DFT results

## 1T-PtSe2 [P-3m1], on the lattice of PtS2
LDA (VWN) results
N(E) within ~0.2 eV of EF: 0.279 states/eV per atom
average Fermi velocity: 4.269 10⁵ m/s

## tetragonal Al3Mo2 [I4/mmm, #139]
PBE results
N(E) within ~0.2 eV of EF: 0.534 states/eV per atom
arithmetic mean of the Voigt and Reuss shear moduli: 60.49 GPa
isotropic Young's modulus in the Voigt–Reuss–Hill (VRH) scheme: 159.3 GPa
stiffness matrix element C11: 172.1 GPa
stiffness matrix element C12: 141.5 GPa
stiffness matrix element C13: 106.8 GPa

## hexagonal SnNiLaH2 [P63/mmc, #194], uniaxial [0001] strain of +1.5%
PBE results
mean atomic volume: 15.1 Å³ per atom

## trigonal MoWS3Se [P3m1, #156], +2% equibiaxial strain in (0001)
r²SCAN+D3(BJ)-ATM results
lowest optical phonon frequency at Γ (imaginary shown as negative): 24.21 1/cm
average electronic part of the relative permittivity: 11.82
direction-averaged n(0): 3.438

## rhombohedral B6N5P [R3, #146], -1.2% equibiaxial strain in (0001)
PBEsol results
relative change in the (0001) interplanar spacing: 0.203 %

## Sb2Te3, sheet
SCAN results
EA: 4.29 eV

## rhombohedral MoHfNa2O6 [R3, #146]
LAK results
remark: doubtful
electron band mass: 0.68 m_0

## monoclinic GeSi5 [C2/m, #12]
Tersoff (force field) results
mean atomic volume: 20.4 Å³ per atom

## β-cobalt monoaluminide, P = 2.5 GPa
PBEsol results
remark: doubtful
average Fermi velocity: 2.970 10⁵ m/s

## Cd2Zn4S3Te3 [Cm], +3% biaxial strain in the (001) plane, other dimensions held
PBE results
electron band mass: 0.08 m_0

## CaGaSiH [P3m1], on the lattice of CaGaGeH
PET-OMAD-S (machine-learned potential) results
remark: without LO-TO splitting
highest optical phonon frequency at Γ: 1129 1/cm

## cubic FeMo4Se8 [F-43m, #216]
r2SCAN results
magnetic moment: 0.45 μB per atom

## tetragonal ordered Sn0.125Si0.875 [P-4m2, #115]
LDA results
mean atomic volume: 21.5 Å³ per atom

## hexagonal NbHfN2 [P-6m2, #187]
rSCAN results
formation energy per atom: -1.64 eV atom⁻¹

## TiCr2Ge6 [C222], -4.5% biaxial strain in the (001) plane
BLYP results
remark: doubtful
N(E) within ~0.2 eV of EF: 0.352 states/eV per atom
spin polarization ratio near the Fermi energy: -34.15 %

## orthorhombic AlIn3P2N2 [Imm2, #44]
PBE results
energy relative to the Amm2 ordering: -13.58 meV atom⁻¹

## cubic Co3As4O6F6 [I-43m, #217]
PBE+U results
formation energy per atom: -1.94 eV atom⁻¹

## InGa3N4 [P3m1], -3% uniaxial strain along [0001], other dimensions held
PET-OMat-S (machine-learned potential) results
E_strained − E_unstrained: 11.68 meV atom⁻¹
σ (uniaxial, tension positive): -9.886 GPa

## trigonal Cu2In [P-3m1, #164]
LDA results
N(E) within ~0.2 eV of EF: 0.315 states/eV per atom

## hexagonal ordered Ge0.5Sn0.5O2 [P-6m2, #187]
PBEsol results
electron band mass: 0.30 m_0

## PbSiC2 [P3m1], P3m1 order with 38% unlike pairs
PBEsol results
calculated band-gap energy: 0.28 eV

## monoclinic GeSiN2O [Cc, #9], uniaxial [010] strain of +2%
PBEsol results
lattice parameter a: 9.107 angstrom
cell length b: 5.758 angstrom
c: 4.984 angstrom
mass density: 3.678 g cm⁻³
average nearest-neighbour interatomic distance: 1.700 angstrom
shortest center-to-vertex distance in the Ge coordination polyhedron: 1.765 angstrom

## tetragonal Ga2AgHf [P4/mmm, #123]
PBEsol results
N(E) within ~0.2 eV of EF: 0.324 states/eV per atom
average Fermi velocity: 7.118 10⁵ m/s

## fluorite-type magnesium difluoride [Fm-3m, #225]
PBE results
mean atomic volume: 10.5 Å³ per atom
experiment: MgF2 (P42/mnm): volume = 10.73 Å³/atom (diffraction)